Task: estimate the PET-OMAD-S (machine-learned potential) result for rock-salt scandium mononitride (at 1.5 GPa).
Answer: Hill-averaged shear modulus G<sub>H</sub> 167.1 GPa, polycrystalline Young's modulus (Hill) 391.1 GPa, elastic stiffness coefficient c<sub>11</sub> 421.7 GPa, elastic stiffness coefficient c<sub>12</sub> 85.48 GPa, elastic stiffness coefficient c<sub>44</sub> 166.4 GPa and ν<sub>H</sub> 0.170

Task: estimate the PET-OMAD-S (machine-learned potential) result for BeAu (Pm-3m).
Answer: Hill-averaged shear modulus G<sub>H</sub> 47.73 GPa, polycrystalline Young's modulus (Hill) 129.7 GPa, elastic stiffness coefficient c<sub>11</sub> 195.0 GPa, elastic stiffness coefficient c<sub>12</sub> 132.6 GPa, elastic stiffness coefficient c<sub>44</sub> 63.49 GPa and ν<sub>H</sub> 0.359

Q: What does PET-OMAD-S (machine-learned potential) give for rock-salt rubidium bromide (Fm-3m)?
A: The Hill-averaged shear modulus G<sub>H</sub> is 6.79 GPa, the polycrystalline Young's modulus (Hill) is 17.24 GPa, the elastic stiffness coefficient c<sub>11</sub> is 31.12 GPa, the elastic stiffness coefficient c<sub>12</sub> is 3.10 GPa, the elastic stiffness coefficient c<sub>44</sub> is 3.99 GPa and the ν<sub>H</sub> is 0.269.
Experiment gives RbBr (Fm-3m) a shear modulus of 6.5 GPa (298 K, Hill average of single-crystal elastic constants, ultrasonic), a Young's modulus of 16.71 GPa (NaCl structure, polycrystal, 298 K, Voigt-Reuss-Hill average of single-crystal constants, from single-crystal elastic constants), a C11 of 31.6 GPa (NaCl structure, 298 K, adiabatic), a C12 of 5 GPa (cubic, single crystal, 300 K), a C44 of 3.8 GPa (295 K) and a Poisson's ratio of 0.297 (rock salt, single crystal, 300 K, Hill average of measured single-crystal constants, ultrasonic pulse).

Q: What does GGA-PBEsol give for GaBP<sub>2</sub> (P3m1)?
A: The Hill-averaged shear modulus G<sub>H</sub> is 81.64 GPa, the polycrystalline Young's modulus (Hill) is 197.0 GPa, the elastic stiffness coefficient c<sub>11</sub> is 218.2 GPa, the elastic stiffness coefficient c<sub>12</sub> is 52.33 GPa and the elastic stiffness coefficient c<sub>13</sub> is 41.28 GPa.

Task: estimate the GGA-PBEsol result for full-Heusler HfNi2Sn (Fm-3m) (remark: doubtful: differences from other cells or methods may come from unequal k-meshes, smearings or other settings).
Answer: Hill-averaged shear modulus G<sub>H</sub> 55.27 GPa, polycrystalline Young's modulus (Hill) 149.8 GPa, elastic stiffness coefficient c<sub>11</sub> 212.3 GPa, elastic stiffness coefficient c<sub>12</sub> 152.4 GPa and elastic stiffness coefficient c<sub>44</sub> 83.24 GPa

Task: estimate the PET-OMAD-S (machine-learned potential) result for Zn2SeTe (P-4m2).
Answer: Hill-averaged shear modulus G<sub>H</sub> 25.34 GPa, polycrystalline Young's modulus (Hill) 65.92 GPa, elastic stiffness coefficient c<sub>11</sub> 98.26 GPa, elastic stiffness coefficient c<sub>12</sub> 24.35 GPa, elastic stiffness coefficient c<sub>13</sub> 43.66 GPa and elastic stiffness coefficient c<sub>33</sub> 76.49 GPa

Task: estimate the GGA-PBEsol result for cristobalite-type boron phosphate (I-4).
Answer: Hill-averaged shear modulus G<sub>H</sub> 59.33 GPa, polycrystalline Young's modulus (Hill) 131.6 GPa, elastic stiffness coefficient c<sub>11</sub> 144.6 GPa, elastic stiffness coefficient c<sub>12</sub> -38.76 GPa and elastic stiffness coefficient c<sub>13</sub> 42.91 GPa

Task: estimate the PET-OMAD-S (machine-learned potential) result for PdZnF6 (R-3).
Answer: Hill-averaged shear modulus G<sub>H</sub> 26.67 GPa, polycrystalline Young's modulus (Hill) 64.13 GPa, elastic stiffness coefficient c<sub>11</sub> 60.52 GPa, elastic stiffness coefficient c<sub>12</sub> 3.53 GPa, elastic stiffness coefficient c<sub>13</sub> 34.86 GPa and elastic stiffness coefficient c<sub>33</sub> 91.50 GPa

Q: What does EAM (force field) give for TiMo<sub>3</sub> (Cmmm)?
A: The Hill-averaged shear modulus G<sub>H</sub> is 94.23 GPa, the polycrystalline Young's modulus (Hill) is 245.8 GPa, the ν<sub>H</sub> is 0.304, the speed of sound (longitudinal, polycrystalline) is 6.207 km/s, the S-wave velocity of the polycrystalline material is 3.293 km/s and the elastic Debye temperature θ<sub>D</sub> is 434.5 K.

Q: What does GGA-PBEsol give for zinc-blende gallium(III) arsenide (F-43m) (+1.2% uniaxial strain along [110])?
A: The Hill-averaged shear modulus G<sub>H</sub> is 42.67 GPa, the polycrystalline Young's modulus (Hill) is 105.8 GPa, the strain energy is 1.019 meV atom⁻¹, the ν<sub>H</sub> is 0.240 and the speed of sound (longitudinal, polycrystalline) is 4.872 km/s.
As measured, unstrained GaAs (F-43m) has a shear modulus of 46.6 GPa, a Young's modulus of 118 GPa, a Poisson's ratio of 0.24 and a longitudinal speed of sound of 5.2 km/s (293 K).

Q: What does GGA-PBEsol give for galena (lead(II) sulfide) (Fm-3m)?
A: The Hill-averaged shear modulus G<sub>H</sub> is 32.93 GPa, the polycrystalline Young's modulus (Hill) is 83.54 GPa, the elastic stiffness coefficient c<sub>11</sub> is 148.6 GPa, the elastic stiffness coefficient c<sub>12</sub> is 15.87 GPa, the elastic stiffness coefficient c<sub>44</sub> is 19.75 GPa and the maximum phonon frequency at Γ (simulation cell) is 116.7 cm^-1.
In experiments on it, the shear modulus is 31.9 GPa (galena, single crystal, 298 K), the Young's modulus is 70.2 GPa (300 K, from measured sound speeds, ultrasonic pulse-echo), the C11 is 126.1 GPa (rock salt, 300 K), the C12 is 29.8 GPa (cubic) and the C44 is 24.8 GPa (300 K).

Q: What does GGA-PBEsol give for silver tantalate (AgTaO<sub>3</sub>) (R-3c)?
A: The Hill-averaged shear modulus G<sub>H</sub> is 71.69 GPa, the polycrystalline Young's modulus (Hill) is 192.0 GPa, the maximum phonon frequency at Γ (simulation cell) is 903.8 cm^-1, the ν<sub>H</sub> is 0.339, the speed of sound (longitudinal, polycrystalline) is 5.611 km/s and the S-wave velocity of the polycrystalline material is 2.769 km/s.

Task: estimate the GGA-PBEsol result for rock-salt YN (Fm-3m).
Answer: Hill-averaged shear modulus G<sub>H</sub> 128.4 GPa, polycrystalline Young's modulus (Hill) 308.1 GPa, elastic stiffness coefficient c<sub>11</sub> 347.6 GPa, elastic stiffness coefficient c<sub>12</sub> 82.60 GPa, elastic stiffness coefficient c<sub>44</sub> 125.7 GPa and maximum phonon frequency at Γ (simulation cell) 443.4 cm^-1

Q: What does MACE-MPA-0 (machine-learned potential) give for IrRhAl2 (P4/mmm)?
A: The Hill-averaged shear modulus G<sub>H</sub> is 106.5 GPa, the polycrystalline Young's modulus (Hill) is 276.8 GPa, the elastic stiffness coefficient c<sub>11</sub> is 381.3 GPa, the elastic stiffness coefficient c<sub>12</sub> is 128.4 GPa, the elastic stiffness coefficient c<sub>13</sub> is 175.1 GPa and the elastic stiffness coefficient c<sub>33</sub> is 348.1 GPa.

Task: estimate the GGA-PBEsol result for KCdP (P4/nmm).
Answer: Hill-averaged shear modulus G<sub>H</sub> 19.59 GPa, polycrystalline Young's modulus (Hill) 49.10 GPa, elastic stiffness coefficient c<sub>11</sub> 76.73 GPa, elastic stiffness coefficient c<sub>12</sub> 14.67 GPa and elastic stiffness coefficient c<sub>13</sub> 18.24 GPa

Task: estimate the PET-OMAD-S (machine-learned potential) result for cubic perovskite KTO (at 6 GPa).
Answer: Hill-averaged shear modulus G<sub>H</sub> 127.6 GPa, polycrystalline Young's modulus (Hill) 320.4 GPa, elastic stiffness coefficient c<sub>11</sub> 485.2 GPa, elastic stiffness coefficient c<sub>12</sub> 84.83 GPa, elastic stiffness coefficient c<sub>44</sub> 93.63 GPa and ν<sub>H</sub> 0.255
Experiment gives KTaO3 (Pm-3m) at ambient pressure a shear modulus of 124 GPa, a Young's modulus of 316 GPa and a Poisson's ratio of 0.27. Experiment gives KTaO3 (cubic perovskite, Pm-3m) at ambient pressure a C11 of 434.4 GPa (single crystal, Brillouin scattering) and a C12 of 102.7 GPa (single crystal, Brillouin scattering). Experiment gives KTaO3 (cubic, Pm-3m) at ambient pressure a C44 of 109 GPa (single crystal, 298 K).

Q: What does GGA-PBEsol give for BaGaSiH (Cm)?
A: The Hill-averaged shear modulus G<sub>H</sub> is 42.27 GPa, the polycrystalline Young's modulus (Hill) is 100.2 GPa, the ν<sub>H</sub> is 0.185, the speed of sound (longitudinal, polycrystalline) is 4.709 km/s, the S-wave velocity of the polycrystalline material is 2.928 km/s and the elastic Debye temperature θ<sub>D</sub> is 354.7 K.

Task: estimate the PET-OMAD-S (machine-learned potential) result for AlB2-type zirconium diboride (at 2.5 GPa).
Answer: Hill-averaged shear modulus G<sub>H</sub> 206.8 GPa, polycrystalline Young's modulus (Hill) 476.1 GPa, elastic stiffness coefficient c<sub>11</sub> 523.9 GPa, elastic stiffness coefficient c<sub>12</sub> 48.07 GPa, elastic stiffness coefficient c<sub>13</sub> 135.0 GPa and elastic stiffness coefficient c<sub>33</sub> 368.9 GPa
When ZrB2 (P6/mmm) at ambient pressure is measured, the shear modulus is 225 GPa (298 K, common value for TiB2, ZrB2 and HfB2), the Young's modulus is 500 GPa (ceramic, 298 K, hot-pressed, transverse direction, some anisotropy, pulse-echo), the C11 is 567.8 GPa (single crystal, 300 K), the C13 is 120.5 GPa (single crystal, 300 K) and the C33 is 436 GPa (single crystal, 300 K, rectangular parallelepiped resonance). When ZrB2 (hexagonal, P6/mmm) at ambient pressure is measured, the C12 is 57 GPa.

Task: estimate the GGA-PBEsol result for rock-salt sodium fluoride.
Answer: Hill-averaged shear modulus G<sub>H</sub> 32.03 GPa, polycrystalline Young's modulus (Hill) 79.09 GPa, elastic stiffness coefficient c<sub>11</sub> 105.1 GPa, elastic stiffness coefficient c<sub>12</sub> 21.97 GPa and elastic stiffness coefficient c<sub>44</sub> 26.88 GPa
In experiments on it, the shear modulus is 31.4 GPa, the Young's modulus is 76 GPa, the C11 is 97 GPa (295 K), the C12 is 24.3 GPa (NaCl structure, single crystal, 298 K, adiabatic, ultrasonic) and the C44 is 28.2 GPa (single crystal).

Task: estimate the GGA-PBEsol result for GaBAs<sub>2</sub> (R3m).
Answer: Hill-averaged shear modulus G<sub>H</sub> 64.73 GPa, polycrystalline Young's modulus (Hill) 157.5 GPa, elastic stiffness coefficient c<sub>11</sub> 175.3 GPa, elastic stiffness coefficient c<sub>12</sub> 45.38 GPa and elastic stiffness coefficient c<sub>13</sub> 42.58 GPa

Q: What does PET-OMAD-S (machine-learned potential) give for CaPt<sub>5</sub> (P6/mmm)?
A: The Hill-averaged shear modulus G<sub>H</sub> is 85.09 GPa, the polycrystalline Young's modulus (Hill) is 221.5 GPa, the elastic stiffness coefficient c<sub>11</sub> is 272.8 GPa, the elastic stiffness coefficient c<sub>12</sub> is 122.6 GPa, the elastic stiffness coefficient c<sub>13</sub> is 128.5 GPa and the elastic stiffness coefficient c<sub>33</sub> is 391.1 GPa.

Task: estimate the PET-OMAD-S (machine-learned potential) result for hexagonal diamond Si (P63/mmc).
Answer: Hill-averaged shear modulus G<sub>H</sub> 49.82 GPa, polycrystalline Young's modulus (Hill) 125.2 GPa, elastic stiffness coefficient c<sub>11</sub> 157.7 GPa, elastic stiffness coefficient c<sub>12</sub> 57.91 GPa, elastic stiffness coefficient c<sub>13</sub> 37.98 GPa and elastic stiffness coefficient c<sub>33</sub> 186.2 GPa
In the lab, Si (Fd-3m) shows a shear modulus of 63.7 GPa (300 K, sqrt(C44(C11-C12)/2) from single-crystal constants). In the lab, Si (phase not stated) shows a Young's modulus of 160 GPa (membrane material).

Q: What does GGA-PBEsol give for ordered Si<sub>0.5</sub>Ge<sub>0.25</sub>Sn<sub>0.25</sub> (Fmm2) (-0.5% uniaxial strain along [010])?
A: The Hill-averaged shear modulus G<sub>H</sub> is 32.26 GPa, the polycrystalline Young's modulus (Hill) is 83.05 GPa, the strain energy is 0.119 meV atom⁻¹, the axial stress under uniaxial loading (tensile positive) is -0.285 GPa, the ν<sub>H</sub> is 0.287 and the speed of sound (longitudinal, polycrystalline) is 5.145 km/s.

Q: What does PET-OMAD-S (machine-learned potential) give for zinc-blende indium(III) arsenide (at 3 GPa)?
A: The Hill-averaged shear modulus G<sub>H</sub> is 24.99 GPa, the polycrystalline Young's modulus (Hill) is 66.69 GPa, the elastic stiffness coefficient c<sub>11</sub> is 87.38 GPa, the elastic stiffness coefficient c<sub>12</sub> is 56.97 GPa, the elastic stiffness coefficient c<sub>44</sub> is 34.86 GPa and the ν<sub>H</sub> is 0.334.
In experiments on InAs (F-43m) at ambient pressure, the shear modulus is 30.5 GPa (isotropic average), the Young's modulus is 74 GPa and the Poisson's ratio is 0.3. In experiments on InAs (cubic ZnS structure, F-43m) at ambient pressure, the C44 is 39.6 GPa. In experiments on InAs (zincblende, F-43m), the C11 is 83.29 GPa (298 K, n-type, ultrasound). In experiments on InAs (zincblende, F-43m) at ambient pressure, the C12 is 45.4 GPa.